Calculated properties

monoclinic Bi3SbTe6 (space group #6), +1.5% isotropic strain within the (001) plane by PBE+D3(BJ) (remark: doubtful: the gap is so narrow that the bands may be crossed or inverted) → calculated band gap 0.11 eV
orthorhombic O6Pb2ScTa (space group #25), (001) in-plane biaxial strain of +1%, no out-of-plane cell relaxation by DFT-HSE06 → calculated band gap 3.49 eV
ReO3-type tungsten trioxide, uniaxial strain ∥ [111]: -2.4% by GW (G0W0@PBEsol) → calculated band gap 1.14 eV [experiment: unstrained WO3 (phase not stated): band gap 2.8 eV (orthorhombic)]
Ba2ZrTiO6 (space group P4mm), started as Cm by DFT-PBE → calculated band gap 2.43 eV [experiment: Ba2ZrTiO6 (alloy, Pm-3m): band gap 3.3 eV (diffuse reflectance)]
rhombohedral KLiNb2O6 (space group #155), pressure: 3 GPa by HSE06@PBE → calculated band gap 3.87 eV
GeBr4 (space group P21/c) by DFT (LDA) → calculated band gap 2.70 eV
orthorhombic As2Ga3P (space group #44) by HSE06@PBE → calculated band gap 1.34 eV
ScSbSeTe2, sheet by DFT-HSE06 → calculated band gap 1.32 eV
wurtzite MgTe (space group P63mc), +0.75% biaxial strain in the (0001) plane by GW (G0W0@PBE) → calculated band gap 3.44 eV [experiment: unstrained MgTe (β, wurtzite, P63mc): band gap 3.49 eV (direct)]
rhombohedral Te3V2 (space group #148), +2% isotropic strain within the (0001) plane by DFT (LDA) → calculated band gap 0.00 eV
monoclinic S7SeZn8 (space group #6), uniaxial strain ∥ [010]: +3%, transverse dimensions constant by PBE+D3(BJ) → calculated band gap 1.71 eV
trigonal AlIn2P3 (space group #156) by B3LYP → calculated band gap 2.45 eV
MoSe2, sheet, +1.5% biaxial strain in its plane by DFT-HSE06 → calculated band gap 0.00 eV
orthorhombic F3LiZn (space group #63), pressure: 4 GPa by revPBE → calculated band gap 4.66 eV
GaIn5Se6, sheet by HSE06@PBE → calculated band gap 2.15 eV
delta2-molybdenum mononitride, uniaxial strain ∥ [0001]: +2.4% by DFT-PBE → calculated band gap 0.00 eV [experiment: unstrained MoN (hexagonal, ordered, P63mc): band gap 0 eV (a metal, no gap)]